## Ni₉Sn₂Sb [I4/mmm, no. 139]
DFT-LDA results
remark: doubtful: the average over energy may be far from the value at the Fermi level itself, and can even change the other way
density of states within about 0.4 eV of the Fermi energy: 0.897 states/eV per atom

## SrPbF₄ [P4/nmm, no. 129]
DFT-LDA results
remark: doubtful: it includes the strain energy of another functional's geometry
E_form: -3.2 eV/atom

## hexagonal Gd₂O₃, -3% uniaxial strain along [11-20], other dimensions held
DFT (PBEsol) results
direction-averaged hole mass mh (harmonic mean): 1.044 m_0
largest single-site spin moment (m_max): 6.775 Bohr magnetons
strain-induced change in total energy: 10.68 meV atom⁻¹
uniaxial normal stress (compression negative): -8.020 GPa

## ScAl₂BN₄ [Amm2, no. 38]
PBE+D3(BJ) results
remark: doubtful: the gap is so narrow that the bands may be inverted
direction-averaged hole mass mh (harmonic mean): 2.330 m_0

## SiSn [Pmma, no. 51], -3% uniaxial strain along [010], other dimensions held
DFT (PBE) results
strain-induced change in total energy: 9.457 meV atom⁻¹
uniaxial normal stress (compression negative): -3.568 GPa

## layered LiCoO₂ [R-3m, no. 166], -1.5% biaxial strain in the (11-20) plane, other dimensions held
DFT (PBEsol) results
average electron effective mass: 1.55 m_0

## LuIn₃ [Pm-3m, no. 221]
rev-vdW-DF2 results
K0: 57 GPa

## cubic perovskite CsPbBr₃, +1.5% biaxial strain in the (001) plane
DFT-LDA results
remark: doubtful
strain-induced change in total energy: 3.274 meV atom⁻¹

## Fe₆AuSn₄ [R-3m, no. 166]
PET-OMat-S (machine-learned potential) results
single-crystal elastic constant C11: 104.1 GPa
single-crystal elastic constant C12: 62.79 GPa
single-crystal elastic constant C13: 62.19 GPa
single-crystal elastic constant C33: 154.3 GPa
single-crystal elastic constant C44: 1.97 GPa

## MnCoPd₃Ni₃ [P-4m2, no. 115], +0.5% biaxial strain in the (001) plane
DFT (PBEsol) results
lattice parameter a: 3.672 Å
c: 7.384 Å
D_calc: 10.16 g/cm3
mean NN distance: 2.581 Å
shortest Ni–neighbor distance in the first coordination shell: 2.570 Å
maximum distance from Ni to its first-shell neighbors: 2.619 Å

## HfVSe₂Te₂, nanosheet
DFT (PBE) results
total magnetic moment per atom: 0.2 μ_B/atom

## W₂MoSi₆ [C222, no. 21], -0.5% biaxial strain in the (001) plane
DFT (PBE) results
lattice parameter a: 4.593 Å
b-axis length: 7.965 Å
c: 6.659 Å
D_calc: 8.618 g/cm3
mean NN distance: 2.577 Å
shortest Si–neighbor distance in the first coordination shell: 2.571 Å

## β-brass (CuZn)
DFT (PBE) results
average volume per atom: 13 Å³ per atom
observed: volume 12.77 Å³/atom (diffraction)

## ReMn₅Pt₂ [P4/mmm, no. 123], +3% biaxial strain in the (001) plane
DFT (PBEsol) results
density of states within about 0.2 eV of the Fermi energy: 0.865 states/eV per atom
electron spin polarization in an energy window around EF: -30.47 %
largest single-site spin moment (m_max): 3.255 Bohr magnetons

## Ruddlesden-Popper Sr2HfO4 [I4/mmm], at 4 GPa
HSE06@PBE results
theoretical smallest direct gap: 5.649 eV

## Co₄HfZrSi₄ [Cmmm, no. 65], +3% biaxial strain in the (001) plane
DFT (PBEsol) results
average volume per atom: 14 Å³ per atom

## Pt2Si [Fm-3m]
r2SCAN meta-GGA results
lowest zone-center optical phonon frequency (negative if imaginary): 161.8 cm⁻¹

## ZrNb₂N₃ [Immm, no. 71], +2.4% biaxial strain in the (100) plane, other dimensions held
BLYP results
density of states within about 0.2 eV of the Fermi energy: 0.403 states/eV per atom
strain-induced change in total energy: 24.34 meV atom⁻¹
⟨σ∥⟩ (tension positive): 12.98 GPa

## Ni4AuCuSn2 [R-3m], +4.5% biaxial strain in the (0001) plane, other dimensions held
PW91 results
density of states within about 0.2 eV of the Fermi energy: 0.580 states/eV per atom

## Al3PAs2 [Cmc21]
PET-OMat-S (machine-learned potential) results
elastic Debye temperature θD: 424.5 K

## Sr4CuCrO6 [Cmcm]
PBE+U results
largest single-site spin moment (m_max): 3.170 Bohr magnetons

## cubic CaTiO3 [Pm-3m]
DFT (PBEsol) results
average volume per atom: 11 Å³ per atom
observed: CaTiO3 (Pnma): volume 11.18 Å³/atom (diffraction)

## InGaSeTe [R3m, no. 160]
PBE+D3(BJ) results
single-crystal elastic constant C13: 12.48 GPa
single-crystal elastic constant C33: 34.47 GPa
single-crystal elastic constant C44: 11.40 GPa

## GaAlN₂ [R3m, no. 160]
PW91 results
remark: without LO-TO splitting
highest Γ-point phonon frequency: 708 cm⁻¹

## NaCl [P63/mmc], started as wurtzite
PBE0@PBE results
theoretical VBM–CBM gap: 6.8 eV
observed: NaCl (Fm-3m): band gap 8.97 eV

## Ga₃P₂As [P3m1, no. 156], on the lattice of In3P2As
DFT-LDA results
K0: 23 GPa

## Al₈P₄Sb₃As [R3m, no. 160], -4.5% biaxial strain in the (0001) plane, other dimensions held
DFT (PBEsol) results
strain-induced change in total energy: 55.46 meV atom⁻¹
⟨σ∥⟩ (tension positive): -8.868 GPa

## BiTaO₄ [I4₁/amd, no. 141], -3% uniaxial strain along [001]
DFT (PBEsol) results
theoretical smallest direct gap: 3.320 eV
observed: unstrained BiTaO4 (P-1): band gap 2.77 eV (powder, UV-visible diffuse reflectance)

## Hf2SSe3 [P-3m1], -2% biaxial strain in the (0001) plane
PBE+D3(BJ) results
lattice parameter a: 3.611 Å
c: 24.19 Å
D_calc: 7.607 g/cm3
mean NN distance: 2.608 Å
shortest Hf–neighbor distance in the first coordination shell: 2.526 Å
maximum distance from Hf to its first-shell neighbors: 2.659 Å

## WMoS₃Se, nanosheet
DFT (PBE) results
remark: doubtful
CBM depth below vacuum: 4.1 eV

## Sc₃GaP₄ [Cm, no. 8]
DFT (PBEsol) results
elastic Debye temperature θD: 194.6 K

## LuCo₄B [P6/mmm, no. 191]
DFT (PBEsol) results
average volume per atom: 12 Å³ per atom